{"compound": "TiBaO3", "space_group": "#36", "experimental value": "TiBaO3 (R3m): volume = 12.85 Å³/atom (diffraction)", "method": "r2SCAN", "volume [Å³ per atom]": 13.3}
{"compound": "WTi2Fe5O12", "space_group": "#1", "method": "r2SCAN+U", "volume [Å³ per atom]": 10.8}
{"compound": "OsWB4", "space_group": "#187", "method": "r2SCAN", "volume [Å³ per atom]": 9.2}
{"compound": "HfBaP2", "space_group": "#122", "method": "HSEsol", "volume [Å³ per atom]": 29.0}
{"compound": "Na5Sc3Se4", "space_group": "P-3m1", "method": "r2SCAN", "volume [Å³ per atom]": 27.8}
{"compound": "Sc8O7", "space_group": "#212", "method": "r2SCAN", "volume [Å³ per atom]": 11.8}
{"compound": "Ti3O4", "space_group": "#12", "method": "r2SCAN+U", "volume [Å³ per atom]": 10.9}
{"compound": "Ca2BeN2", "space_group": "I4/mmm", "method": "r2SCAN", "volume [Å³ per atom]": 14.4}